Simulation summary

Formula & Space group & System & experimental value & Theory & Remark & Calculated bandgap [eV] \\
\hline
Al2GaP3 & P3m1 & ε_biax = -2.4% in the (0001) plane, all other strains zero & - & PBE0@PBE & - & 2.64 \\
ordered MgS0.5Se0.5 & P-4m2 & -0.5% uniaxial deformation along [110] & - & vdW-DF2 & - & 2.71 \\
rutile SnO2 & P42/mnm & - & band gap = 3.5 eV (n-type electrode) & DFT-HSE06 & - & 2.66 \\
Ru3Co2Ga5 & R-3m & +3% biaxial strain in the (0001) plane, other dimensions held & - & DFT-PBE & - & 0.00 \\
ordered Ga0.5Al0.5N & P3m1 & - & - & HSE06@PBE & - & 3.93 \\
CdO4SnZn & Imma & ε_biax = +1.6% in the (010) plane & - & HSE06@PBE & - & 1.97 \\
AlBaInO4 & R3m & - & - & DFT-PBE & - & 1.74 \\
NbSi4TiV2 & Pmm2 & - & - & DFT-PBEsol & - & 0.00 \\
Ga2In2SeTe3 & Fmm2 & P = 4.5 GPa & - & PBE+D4 & - & 0.00 \\
Li2GeO3 & Cmc21 & -2.4% biaxial strain in the (001) plane & unstrained Li2GeO3 (Cmc21): optical gap = 6.0 eV & HSE06@PBE & - & 5.63 \\
S2SnZn & R3m & ε_biax = -1.2% in the (0001) plane & - & HSE06@PBE & - & 1.63 \\
GaInO6Sc2 & P-6m2 & - & - & DFT-HSE06 & - & 3.76 \\
AuCu2Zr & Fm-3m & - & - & SCAN & - & 0.00 \\
half-Heusler LiPZn & - & +0.75% uniaxial deformation along [110] & unstrained LiPZn (half-Heusler, F-43m): band gap = 2.04 eV & WC & - & 1.12 \\
Cd4HgS2Te3 & Cm & ε_biax = -2% in the (100) plane & - & DFT-PBE & doubtful: the gap is so narrow that the bands may be crossed or inverted & 0.07 \\
CSi & P3m1 & P = 1.5 GPa & CSi (α (hexagonal), P63mc) at ambient pressure: band gap = 3.0 eV & HSE06@PBE & - & 2.66 \\
AlCuO6Ti2 & R3 & ε_biax = -2.25% in the (0001) plane & - & DFT-HSE06 & - & 2.19 \\
Ca2O6TiV & P4/mmm & P = 4.5 GPa & - & DFT-HSE06 & - & 0.00 \\
Al5InN6 & P3m1 & +1.8% [0001]/[11-20] shear strain & - & RPBE & - & 1.63 \\
ordered MoS1.5Se0.5 & P3m1 & - & MoS1.5Se0.5 (alloy, P63/mmc): optical gap = 1.79 eV (1 layer, photoluminescence) & r²SCAN+rVV10 & - & 0.81 \\
InS & - & two-dimensional structure, keeping the InSe lattice & - & HSE06@PBE & - & 1.65 \\
rutile GeO2 & P42/mnm & -3.6% uniaxial strain along [001] & unstrained GeO2 (rutile, P42/mnm): band gap = 4.68 eV (10 K, optical absorption) & GW (G0W0 from PBE) & - & 4.17 \\
Ge2O4S2Ti & P1 & - & - & PBE+U & - & 2.21 \\
cubic perovskite F3KMg & - & - & - & HSE06@PBE & - & 9.15 \\
AlCo & R-3m & +0.75% uniaxial deformation along [11-20] & unstrained AlCo (Pm-3m): band gap = 0 eV (metallic, no gap) & DFT-PBE & - & 0.00 \\
CuMg3O4 & Pm-3m & - & - & DFT-HSE06 & - & 0.00 \\
W2SSe2Te & P3m1 & P3m1 order with 5% unlike pairs & - & DFT (LDA) & - & 0.58 \\
BrNbSb & P3m1 & - & - & rev-vdW-DF2 & - & 0.00 \\
CdGe2I6 & P-3m1 & ε_biax = +2% in the (0001) plane & - & PBE0@PBE & - & 3.31 \\
Br3Cl3Cs2Pb2 & P4mm & - & CsPbBr1.5Cl1.5 (alloy, Pnma): band gap = 2.6 eV (diffuse reflectance) & HSE06@PBE & - & 2.68 \\
CuGaSe6Ti2 & P4/mmm & - & - & DFT-r2SCAN & - & 0.00 \\
MoSeTe & P-3m1 & - & - & HSE06@PBE & - & 0.79 \\